| crystal | space group | case | functional | remark | me* [m₀] | experimental value |
|---|---|---|---|---|---|---|
| TiPbSr2O6 | P4/mmm | - | DFT-LDA | - | 0.22 | - |
| SnPt2S6 | P-31m | - | PBE+D3(BJ) | - | 0.74 | - |
| InSc2YN4 | I-4m2 | - | DFT-LDA | - | 0.27 | - |
| Al3Sc5N8 | R-3m | at 8 GPa | DFT (PBEsol) | doubtful: the gap is so narrow that the bands may be inverted | 0.30 | - |
| cubic strontium titanate | - | at 4.5 GPa | PW91 | - | 0.53 | SrTiO3 (Pm-3m): electron mass = 1.5 mₑ (a cyclotron mass, at a low temperature, by quantum oscillations, on electron-doped single crystals) |
| NaInO2 | R-3m | +2.4% biaxial strain in the (0001) plane | DFT (PBE) | - | 0.25 | - |
| Al2SeS | P-6m2 | - | PBE+D3(BJ) | - | 0.68 | - |
| CdZnS2 | R3m | -2.4% uniaxial strain along [0001] | DFT (PBEsol) | - | 0.14 | - |